Compound	Space group	Case	Theory	Remark	Theoretical band gap [eV]	measured
Ge1 Si1	R-3m, No. 166	under biaxial strain of -0.75% in the (0001) plane	PW91	-	0.39	Si0.5Ge0.5 (alloy, amorphous): optical gap 1.43 eV (film, hydrogenated a-Si,Ge:H, about 50 at.% Ge, magnetron sputtered, Tauc plot)
Cd1 Te2 Zn1	P3m1, No. 156	+1.5% [11-20] uniaxial strain, lateral dimensions fixed	PBE0@PBE	-	2.20	-
Al2 Au3 Cu2 Pd2	P3m1, No. 156	-	rSCAN	-	0.00	-
S5 Te3 W4	Pm, No. 6	-	HSE06@PBE	-	0.75	-
Co1 Mn1 Ni3 Pd3	P-4m2, No. 115	under biaxial strain of -3% in the (001) plane	PW91	-	0.00	-
S1 Se1 V1	-	two-dimensional crystal, in-plane strain: -0.5%, biaxial	PBE+U	doubtful: the gap is so narrow that the bands may be crossed or inverted	0.10	-
CoSi	P63/mmc	started as NiAs type	r²SCAN	-	0.00	-
S2 Se2 Sn1 V1	P3m1, No. 156	at the lattice parameters of NbSnS₂Se₂	GGA-PBE	-	0.00	-
N6 Nb5 Ta1	P-6m2, No. 187	under biaxial strain of +2.4% in the (0001) plane	r²SCAN	-	0.00	-
HfTeSe	P-3m1	+2.25% shear strain between [1-100] and [11-20]	PBE+D3(BJ)	-	0.00	-
Al1 In1 O7 Zn4	P6₃/mmc, No. 194	-	HSE	-	2.88	-
Ba1 O6 Pb1 Zr2	Pmm2, No. 25	+1% [010] uniaxial strain, lateral dimensions fixed	HSE06@PBE	-	4.89	-
Cd2SSe	P3m1	-	GW (G₀W₀@PBEsol)	-	1.38	-
GdRh3B	Pm-3m	-1.2% uniaxial strain along [001]	GGA-PBEsol	-	0.00	unstrained GdRh3B (Pm-3m): band gap 0 eV (metallic, no gap)
WSTe	-	sheet	GGA-PBEsol	-	0.31	-
CaTi4Se8	R-3m	-	GFN1-xTB (tight binding)	doubtful: it relaxed to a cell whose proportions differ from the given one's by over 8%	0.00	-
K3ScCl6	Fm-3m	-	HSE	-	5.65	-
selenium disulfide (SeS₂)	C2, No. 5	under biaxial strain of +2% in the (010) plane	PBE0	-	2.57	-
HfZrSSe3	P3m1	+1.5% biaxial strain in the (0001) plane, other dimensions held	HSE	-	1.12	-
cubic lead titanate	-	-	HSEsol	-	2.60	-
As1 Ca3 I3	Pm-3m, No. 221	-	r²SCAN	-	1.68	-
RbTaO3	Pm-3m	-	r2SCAN+D3(BJ)-ATM	-	2.53	-
Ca1 Hf2 O6 Sr1	P4/mmm, No. 123	-	GGA-PBEsol	-	3.69	-
Ge1 Hg2 Se4	I-4, No. 82	-	GGA-PBEsol	-	0.32	band gap 1.17 eV (powder, UV-vis diffuse reflectance)
Al3 Zr4	P6/mmm, No. 191	under biaxial strain of +1.2% in the (0001) plane	r²SCAN	-	0.00	unstrained Al3 Zr4 (P6/mmm): band gap 0 eV (metallic, no gap)
cubic perovskite cesium lead bromide	-	[110] axis strained uniaxially by +2%	GW (G₀W₀@PBE)	-	2.38	-
Ca1 P2 Zr1	R-3m, No. 166	-	DFT-LDA	-	0.00	-
Ba1 Ge1 O2	-	two-dimensional crystal	HSE	-	2.60	-
WMoTe4	P-6m2	-	GW (G₀W₀@LDA)	-	0.87	-
stannite-type CZTSe	-	(100) in-plane biaxial strain of +1.5%, no out-of-plane cell relaxation	GGA-PBEsol	-	0.00	unstrained Cu2ZnSnSe4 (I-4): band gap 1.0 eV (direct)
Hf1 O6 Sn1 Sr2	I4/m, No. 87	[110] axis strained uniaxially by +2%	r²SCAN	-	4.82	-
Ga2 In2 S1 Se3	-	two-dimensional crystal, in-plane strain: -1.5%, biaxial	RPBE	-	2.10	-